Calculations on orthorhombic Al2 As1 B2 N3 (Imm2) with rev-vdW-DF2 yield a mh* (harmonic average over directions) of 0.503 m_e.
With DFT (r2SCAN), we obtain for rhombohedral Al3 Ga1 P7 Sc3 (R3m) a mh* (harmonic average over directions) of 0.486 m_e.
Calculations on trigonal Al1 As2 In2 P1 (P3m1) (pressure: 3 GPa) with mTASK yield a mh* (harmonic average over directions) of 0.244 m_e.
Calculations on trigonal Mo2 O8 Zr1 (P-3m1) with DFT (LDA) yield a mh* (harmonic average over directions) of 3.161 m_e.
Calculations on W2Mo2SSe7 (P3m1) (+0.5% biaxial strain in the (0001) plane) with GFN1-xTB (tight binding) (remark: doubtful: it relaxed to a cell whose proportions differ from the given one's by over 8%) yield a mh* (harmonic average over directions) of 0.866 m_e, an E_strain of 0.523 meV/atom and an average in-plane stress (tensile positive) of 0.875 GPa.
Calculations on rhombohedral Ga2 N7 Sc3 Y2 (R3m) with HLE16 yield a mh* (harmonic average over directions) of 0.586 m_e.
With r2SCAN+rVV10, we obtain for triclinic C18H8B2N4O4 (P-1) (remark: doubtful) a mh* (harmonic average over directions) of 1.086 m_e.
Calculations on rhombohedral Ge3 Mg4 Se5 Te2 (R3m) ((0001) biaxial strain, ε∥ = -3%, ε⊥ = 0) with DFT (PBEsol) yield a mh* (harmonic average over directions) of 0.721 m_e, an E_strain of 19.80 meV/atom and an average in-plane stress (tensile positive) of -4.986 GPa.
Calculations on orthorhombic Ag1 Ba1 Lu1 S2 Te1 (Cmcm) with DFT (r2SCAN) (remark: doubtful) yield a mh* (harmonic average over directions) of 0.476 m_e.
Experimentally, unstrained Te1 Zn1 (zincblende, F-43m) has a hole mass of 0.65 m_e (300 K). Calculations on Te1 Zn1 (+2.25% [110]/[001] shear strain) with GLLB-SC yield a mh* (harmonic average over directions) of 0.206 m_e.
With mBJ, we obtain for Na2NiO2 (Immm) (remark: doubtful) a mh* (harmonic average over directions) of 4.342 m_e.
Calculations on triclinic C18H10Cl2O2S2 (P-1) with r2SCAN+D4 (remark: doubtful) yield a mh* (harmonic average over directions) of 6.036 m_e.
In the lab, unstrained Cu2O (cuprite, Pn-3m) shows a hole mass of 0.575 m_e (time-resolved cyclotron resonance). With BEEF-vdW, we obtain for Cu2O (Pn-3m) (+2.25% shear strain between [110] and [001]) a mh* (harmonic average over directions) of 0.571 m_e, an E_strain of 0.214 meV/atom and a shear stress σs of 0.223 GPa.
Calculations on HP1-SiS2 (+3.6% [010]/[100] shear strain) with BLYP+D3 yield a mh* (harmonic average over directions) of 1.599 m_e, an E_strain of 1.457 meV/atom and a shear stress σs of 0.545 GPa.
With DFT (PBEsol), we obtain for tetragonal Ag2 Ba2 O2 S2 Zn1 (I4/mmm) a mh* (harmonic average over directions) of 0.738 m_e, a modulus of rigidity (Hill average) of 39.74 GPa, a Young's modulus (Voigt–Reuss–Hill average) of 101.7 GPa, an elastic stiffness c11 of 138.9 GPa and an elastic stiffness c12 of 75.51 GPa.
Calculations on monoclinic As1 Ga1 O4 (P2_1/c) with vdW-DF-cx yield a mh* (harmonic average over directions) of 1.366 m_e.
With rVV10, we obtain for triclinic C7H6N4O (P-1) (remark: doubtful) a mh* (harmonic average over directions) of 4.353 m_e.
With DFT (r2SCAN), we obtain for α-UH2O4 ((100) biaxial strain, ε∥ = +3%, ε⊥ = 0) (remark: doubtful) a mh* (harmonic average over directions) of 1.961 m_e.
In the lab, GeS (Pnma) shows a hole mass of 1.59 m_e (orthorhombic layered, along b, 77 K, ARPES). Calculations on alpha-GeS with DFT (r2SCAN) yield a mh* (harmonic average over directions) of 1.031 m_e and an optical transition energy (median) of 4.416 eV.
Calculations on tetragonal O3 W1 (P4/nmm) (+2.25% [100]/[001] shear strain) with GLLB-SC (remark: doubtful) yield a mh* (harmonic average over directions) of 1.239 m_e.
Calculations on Cd2ZnSe2Te (P3m1) with DFT (PBEsol) yield a mh* (harmonic average over directions) of 0.153 m_e, a modulus of rigidity (Hill average) of 18.05 GPa, a Young's modulus (Voigt–Reuss–Hill average) of 48.52 GPa, an elastic stiffness c11 of 80.69 GPa and an elastic stiffness c12 of 39.17 GPa.
With rVV10, we obtain for orthorhombic Br1 Er1 S1 (Pmmn) (remark: doubtful: the gap is so narrow that the bands may be inverted) a mh* (harmonic average over directions) of 0.461 m_e.
Calculations on rhombohedral Cl6 Pd1 Sr1 (R-3) with GLLB-SC (remark: doubtful) yield a mh* (harmonic average over directions) of 3.373 m_e.
With DFT (PBEsol), we obtain for orthorhombic ordered Zr0.5Ti0.5O2 (Pmmm) (uniaxial [010] strain of +2.4%, laterally clamped) a mh* (harmonic average over directions) of 2.492 m_e, an E_strain of 8.157 meV/atom and a σ (uniaxial, tension positive) of 9.551 GPa.